DFT results

## K2NaAlF6 (Fm-3m), temperature: 300
Boltzmann equation in r2SCAN results
lattice thermal conductivity (κxx + κyy + κzz)/3 at 300 K in r2SCAN: 1.94 W m-1 K-1
smallest principal value of the lattice thermal conductivity tensor at 300 K from the Boltzmann transport equation with r²SCAN: 1.94 W m-1 K-1
ratio of κL in the most conductive direction to that in the least conductive at 300 K (Boltzmann transport, r²SCAN): 1.00
mean phonon Γ/ω at 300 K (r2SCAN BTE): 6.2 %
off-diagonal share of the lattice thermal conductivity at 300 K from r2SCAN Boltzmann transport: 15 %

## TlSbAs2O8 (P-3, no. 147)
r²SCAN results
highest Γ-point phonon frequency without LO–TO splitting: 966 cm⁻¹
phonon frequency ω of the strongest Raman-active mode with 700 < ω < 1400 cm⁻¹: 966 cm⁻¹
dS/dΩ of the strongest Raman line within 700–1400 cm⁻¹: 173.3 10⁻⁹ per cm and steradian
differential Raman cross-section per unit volume summed over all non-LO lines between 700 and 1400 cm⁻¹: 224.4 10⁻⁹ per cm and steradian
integrated intensity of the strongest Raman peak between 700 and 1400 cm⁻¹ relative to the whole spectrum: 18 %

## Cu2ZnGeTe4 (I-4)
a constant relaxation time in r2SCAN with spin-orbit coupling results
intrinsic (undoped) thermoelectric power at 600 K: -14 uV/K
thermopower at 600 K for electron doping of 10²⁰ cm⁻³ within the constant scattering time approximation: -87 uV/K
CRTA Seebeck coefficient α at a p-type carrier density of 10²⁰ cm⁻³ and 600 K: 87 uV/K

## PNS2 (C222_1, no. 20)
r2SCAN+rVV10 results
magnetization M: 0.0 Bohr magnetons per atom

## SnCd2Se3 (R3m, no. 160)
LDA results
calculated Eg: 0.4 eV

## KI3Cl2 (P2/c)
HSE06 results
calculated lowest direct bandgap: 1.97 eV

## Rh2CaGe2 (I4/mmm, no. 139)
r2SCAN, from the optical spectrum results
intraband plasma frequency: 4.36 eV

## Li2CuSb (F-43m)
r2SCAN+rVV10 results
volumetric mass density: 5.36 g cm⁻³
cohesive energy Ec: 3.01 eV atom⁻¹

## BaMgAsH (P3m1)
r²SCAN results
hydrostatic charge constant (dh): 18.6 pC/N
minimum principal strain per unit electric field along the polar axis: -4.2 pC/N
orientation-optimized shear piezoelectric coefficient: 30.1 pC/N
largest squared coupling factor of the thickness-shear mode: 14.3 %

## GeHPO3·H2O (P1, no. 1)
r²SCAN results
r2SCAN high-frequency relative permittivity: 2.82

## VNaF6 (P312, no. 149)
r²SCAN results
largest squared coupling factor of the longitudinal thickness mode: 0.0 %
maximum longitudinal piezoelectric stress coefficient: 0.02 C/m²
max. clamped-film piezoelectric constant e31,f: 0.25 C/m²
(e31,f²/ε)_max: 1.5 GPa
hydrostatic charge constant (dh): 0.0 pC/N

## TlAs4O6Br (P6/mmm, no. 191)
rev-vdW-DF2 results
volumetric mass density: 5.08 g cm⁻³
energy above the convex hull of competing phases: -2 meV atom⁻¹

## Al2Ba3Ge2 (Immm, no. 71)
r²SCAN results
volumetric mass density: 4.51 g cm⁻³
energy above the convex hull of competing phases: -25 meV atom⁻¹
cohesive energy Ec: 3.59 eV atom⁻¹
total DOS at the Fermi energy: 0.37 per eV per atom

## PdSeS (P3m1)
r2SCAN+rVV10 results
volume: 19 Å³ per atom

## Sc2MgTe2I4 (C2/m, no. 12)
r2SCAN+rVV10 results
volumetric mass density: 4.77 g cm⁻³
energy above the convex hull of competing phases: 16 meV atom⁻¹
cohesive energy Ec: 3.69 eV atom⁻¹

## NaPO3NH3 (P6_3, no. 173)
r²SCAN results
electronic dielectric constant: 2.41
lowest zone-center optical phonon frequency: 127 cm⁻¹
ω_max(Γ) with LO–TO splitting: 3130 cm⁻¹
mean polar phonon frequency: 256 cm⁻¹

## In3Pd4Y (Im-3m, no. 229)
r2SCAN, for the best-conducting or the mean polarisation results
remark: above a zero of ε1 at 2.51 eV that is too damped to count
Epl of the lowest plasmon mode (best-conducting or average polarization): 12.06 eV

## Li3P (P6/mmm, no. 191)
r²SCAN results
formation energy from the elements: -0.7 eV atom⁻¹

## RbGeBrCl2 (Pna2_1, no. 33)
r²SCAN results
static relative permittivity: 7

## AuReTh4 (I422, no. 97)
r²SCAN results
magnetization M: 0.0 Bohr magnetons per atom

## YO2H2Br (P2_1/m, no. 11)
optB86b-vdW results
volume: 13 Å³ per atom

## chalcopyrite CdSiAs2 (I-42d, no. 122)
r2SCAN, of the electrons alone, at long wavelengths results
refraction index: 3.365
birefringence magnitude: 0.019

## Pd2SbI2 (R3m, no. 160)
r2SCAN+rVV10 results
volumetric mass density: 7.43 g cm⁻³
energy above the convex hull of competing phases: 12 meV atom⁻¹
cohesive energy Ec: 3.29 eV atom⁻¹
total DOS at the Fermi energy: 0.40 per eV per atom

## Ta2Hg2O7 (Fd-3m, no. 227)
r²SCAN results
remark: without LO-TO splitting
maximum zone-center phonon frequency (no LO-TO splitting): 904 cm⁻¹

## RhLi2 (P6/mmm, no. 191)
anisotropic Eliashberg theory in PBEsol results
anisotropic Eliashberg Tc: 0.0 K

## Sb2O3 (Pccn, no. 56)
DD-r2SCANH with spin-orbit coupling results
calculated Eg: 3.9 eV
experiment: optical gap = 3.32 eV (taking the transition as direct, at an unstated temperature, by diffuse reflectance, on a powder)

## AlPmSi (I4_1md, no. 109)
r²SCAN results
volume: 21 Å³ per atom

## β-MoMgO4
r2SCAN+rVV10 results
magnetization M: 0.0 Bohr magnetons per atom

## ThSnI6 (P-31c)
r2SCAN+rVV10 results
volumetric mass density: 5.32 g cm⁻³
energy above the convex hull of competing phases: 39 meV atom⁻¹
cohesive energy Ec: 3.36 eV atom⁻¹

## Ag3CsS2 (C2/m, no. 12)
r2SCAN+rVV10 results
volume: 24 Å³ per atom
experiment: volume = 24.09 Å³/atom (diffraction)

## Na3CuSi4 (Pmmn), temperature: 300
Boltzmann equation in PET-MAD, on a structure that the potential relaxed and DFT didn't results
mean lattice thermal conductivity κL at 300 K (BTE, machine learning potential): 1.07 W m-1 K-1
largest principal value of the lattice thermal conductivity tensor at 300 K (machine learning interatomic potential, phonon BTE): 1.63 W m-1 K-1
smallest eigenvalue of κ_lat (ML potential, phonon BTE, T = 300 K): 0.69 W m-1 K-1
κph anisotropy ratio (max/min, 300 K, MLFF + BTE): 2.35
directionally averaged lattice thermal conductivity κL of the isotopically pure crystal at 300 K from the phonon BTE with an ML potential: 1.08 W m-1 K-1
mean frequency-normalised phonon linewidth at 300 K from MLIP-based Boltzmann transport: 4.9 %

## NiBiTe (P2_13, no. 198)
anisotropic Eliashberg theory in PBEsol results
anisotropic Eliashberg Tc: 0.0 K